Compound  Symmetry  Method  Remark  Mean atomic volume [A^3/atom]  observed
CaAuAgIn  F-43m  DFT (PBEsol)  -  20.6  -
ZrMoCr2C2  P4mm  DFT (PBEsol)  -  11.6  -
Li4CuNBr2  Immm  r2SCAN+D4  -  17.0  -
AlInN2  Cm  DFT (PBEsol)  doubtful: it relaxed to a cell whose proportions differ from the given one's by over 8%  12.9  -
La2AuP2O  C2/m  MACE-MPA-0 (machine-learned potential)  -  21.1  -
TaNi2Al2Ge  I4/mmm  BEEF-vdW  -  13.7  -
LiFeTi2O6  R3  DFT (r2SCAN)  not the ground state  10.0  -
NaAlAsO4F  C2/c  DFT (r2SCAN)  -  11.1  volume 10.93 Å³/atom (diffraction)
Zr3TiN  C2/m  DFT (r2SCAN)  -  18.3  -
TlCoCl3  P63/mmc  DFT (PBEsol)  -  22.6  -
AuAg3In  R3m  SevenNet-l3i5 (machine-learned potential)  -  19.2  -
Ag3Ga2AlSe6  I-4  DFT (r2SCAN)  -  24.8  -
Zn2SeO3  Pn-3m  MACE-MPA-0 (machine-learned potential)  -  13.2  -
WRh2Co  Ama2  PET-OMat-S (machine-learned potential)  -  13.5  -
CuBiS2  Fdd2  DFT (r2SCAN)  -  22.3  CuBiS2 (Pnma): volume 21.81 Å³/atom (diffraction)
BaLa3Sr4Zn2  Amm2  DFT (PBEsol)  -  39.1  -
YNi4GaAl2  R-3m  DFT (PBEsol)  -  14.1  -
Ta4V4Fe3Co  P4/nbm  HSE12  doubtful: the cell isn't fully relaxed  14.0  -
BaAl2Ge2  I4/mmm  DFT (PBEsol)  -  22.7  volume 23.56 Å³/atom (diffraction)
TaW5  C2/m  DFT (r2SCAN)  -  16.2  -
VMo2  P21/m  PET-OMAD-S (machine-learned potential)  -  14.5  -
CdNb2O6  P-31m  MACE-MPA-0 (machine-learned potential)  -  13.5  -
NiCu2Al2  Cm  EAM (force field)  -  13.9  -
CsKTeSe  P3m1  hybrid DFT (HSE06)  -  45.3  -